[SevenNet-l3i5 (machine-learned potential)] Cr4ZnSnC2 in P-6m2: incompressibility = 156 GPa
[DFT-PBEsol] ordered Zr0.25Ti0.75Si0.75Ge0.25 in Pm, no. 6, +2.4% biaxial strain in the (001) plane, other dimensions held: electronic density of states near the Fermi level (within about 0.2 eV) = 0.312 states/eV per atom, elastic strain energy = 18.62 meV per atom, mean in-plane normal stress in the tension-positive convention = 7.722 GPa
[DFT-PBE] manganese zinc sulfide MnZn4S5 in P3m1, no. 156, -0.8% biaxial strain in the (11-20) plane: net magnetic moment μ = 0.50 μB per atom
[GFN1-xTB (tight binding)] ordered W0.5Mo0.5S2 in Cm, no. 8: cell volume per atom = 17.2 Å^3/atom
[r2SCAN+rVV10] wolframite-type WNiO4 (remark: not the ground state): net magnetic moment μ = 0.33 μB per atom
[TASK] Ca2AlTaO6 in I4/m: calculated E_gap = 5.19 eV
[PET-OMat-S (machine-learned potential)] rocksalt EuS: cell volume per atom = 25.3 Å^3/atom [measured: volume = 26.58 Å³/atom (diffraction)]
[SevenNet-l3i5 (machine-learned potential)] CsSbP2 in Fd-3m: cell volume per atom = 42.9 Å^3/atom